First-principles data

Compound	Space group	Case	Functional	Remark	Result	observed
WReSe₄	P6̄m2, no. 187	-	rev-vdW-DF2	-	lattice constant a 3.308 Å; lattice constant c 12.93 Å; density 9.296 g/cm³; mean distance to the nearest neighbour 2.539 Å	-
RuRh	P3m1	-	revPBE	-	density of states within about 0.2 eV of the Fermi level 1.086 states/eV per atom	-
TaMo₅	Cmmm, no. 65	biaxially strained by +2% in the (001) plane	DFT-PBE	-	volume 16.6 Å³/atom	-
SnGeS₂	-	sheet, constrained to the SnGeSe₂ lattice	PBE0@PBE	-	theoretical band gap 2.77 eV	-
iron	Im3̄m, no. 229	-	DFT (LDA)	-	volume 10.4 Å³/atom	volume 11.78 Å³/atom (298 K, diffraction)
SnCdSe2	-	sheet, +3% uniaxial strain along a shortest lattice vector, other dimensions held	DFT-PBE	-	hole mass (harmonic mean over directions) 0.689 m_e; energy relative to the unstrained cell 3.362 meV/atom; uniaxial stress, positive in tension 0.673 N/m	-
divanadium hydride	C2/m, no. 12	biaxially strained by +3% in the (001) plane, cell otherwise fixed	AM05	-	density of states within about 0.2 eV of the Fermi level 0.766 states/eV per atom; mean Fermi velocity 3.179 10⁵ m/s	-
VTaO₄	Cmc2₁, no. 36	at p = 10 GPa	SevenNet-0 (machine-learned potential)	-	volume 11.5 Å³/atom	-
In₂GaAlSb₄	Pmm2, no. 25	-	PET-OMAD-S (machine-learned potential)	without LO-TO splitting	highest zone-center phonon frequency 296 cm-1	-
antifluorite lithium telluride	-	at p = 6 GPa	DFT-r2SCAN	-	lowest optical phonon at the zone centre (negative if imaginary) 331.0 cm⁻¹; mean electronic relative permittivity 4.809; long-wavelength refractive index (mean over directions) 2.193; birefringence (extraordinary less ordinary index) 0.000	-
NbTaSi2	Pmm2	-	AM05	-	density of states within about 0.2 eV of the Fermi level 0.374 states/eV per atom; mean Fermi velocity 6.437 10⁵ m/s	-
Ti₃YN	Pm3̄m, no. 221	-	DFT-PBE	-	density of states within about 0.2 eV of the Fermi level 1.159 states/eV per atom	-
Li4AuInGe2	R-3m	-	revPBE	-	theoretical band gap 0.00 eV	-
titanium dioxide	P3₂21, no. 154	constrained to the GeO₂ lattice	DFT-HSE06	-	theoretical band gap 5.21 eV	unstrained TiO2 (anatase, I41/amd): band gap 3.2 eV (bulk)
Mo2TaS5Se	-	sheet	SCAN	-	density of states within about 0.2 eV of the Fermi level 0.296 states/eV per atom	-
InGa₃Se₂S₂	P3m1, no. 156	biaxially strained by +2% in the (0001) plane	PET-OMat-S+D3(BJ) (machine-learned potential)	-	energy relative to the unstrained cell 6.372 meV/atom; mean in-plane stress, positive in tension 2.036 GPa	-
CsCd4P3	R-3m	-	DFT-r2SCAN	-	volume 26.3 Å³/atom	-
Mn₃Fe₃Ga₂	C2/m, no. 12	biaxially strained by +0.8% in the (010) plane	PET-OMat-S (machine-learned potential)	-	volume 12.3 Å³/atom	-
GdYO₃	P3m1, no. 156	-	MACE-MPA-0 (machine-learned potential)	-	volume 14.1 Å³/atom	-
PtPb3Se3Te	P4/mmm	-	LAK	-	density of states within about 0.2 eV of the Fermi level 0.281 states/eV per atom	-
cubic perovskite calcium titanate	-	at p = 6 GPa	PET-OMAD-S (machine-learned potential)	-	volume 11.0 Å³/atom	CaTiO3 (Pnma) at ambient pressure: volume 11.18 Å³/atom (298 K, diffraction)
FeCoPtNi	Pmmm	-2.4% biaxial strain in the (010) plane	DFT-PBEsol	-	density of states within about 0.2 eV of the Fermi level 0.698 states/eV per atom; mean Fermi velocity 3.897 10⁵ m/s; spin polarisation near the Fermi level -37.13 %; largest spin moment on one atom 2.828 μB; energy relative to the unstrained cell 13.37 meV/atom; mean in-plane stress, positive in tension -7.845 GPa	-
RbPb₂PBr₂	P6̄m2, no. 187	-	DFT-PBE	-	formation energy -0.81 eV/atom	-
BaMoP₂O₈	P3̄m1, no. 164	-	PET-OMat-S (machine-learned potential)	-	volume 15.2 Å³/atom	BaMoP2O8 (C2/m): volume 14.06 Å³/atom (diffraction)
Ga₂TeSe	Fmmm, no. 69	-	DFT-PBE	-	lattice constant a 6.564 Å; lattice constant b 11.33 Å; lattice constant c 11.44 Å; density 5.405 g/cm³; mean distance to the nearest neighbour 2.724 Å; shortest distance from Ga to its first shell of neighbours 2.472 Å	-
Sc₂InN₃	Immm, no. 71	-	DFT-PBEsol	-	longest distance from In to its first shell of neighbours 2.330 Å	-
Sn₃SiGe₄	P4̄3m, no. 215	-	DFT-PBE	-	volume 27.8 Å³/atom	-
niobium phosphide	I4₁md, no. 109	biaxially strained by -0.5% in the (001) plane	DFT-PBEsol	-	theoretical band gap 0.00 eV	unstrained NbP (I41md): band gap 0 eV (a metal, no gap)
2H-tungsten diselenide	-	biaxially strained by -1% in the (0001) plane	GFN1-xTB (tight binding)	-	volume 18.5 Å³/atom	unstrained WSe2 (P63/mmc): volume 20.26 Å³/atom (diffraction)
W₂MoReTe₈	Pm, no. 6	biaxially strained by +1.6% in the (001) plane	DFT-PBE	-	density of states within about 0.4 eV of the Fermi level 0.415 states/eV per atom	-
SnSTe	-	sheet	DFT-PBE	doubtful	work function 5.52 eV	-
Na₂Li₃F₅	I4/mmm, no. 139	biaxially strained by +3% in the (001) plane	DFT-PBEsol	doubtful	hole mass (harmonic mean over directions) 3.419 m_e	-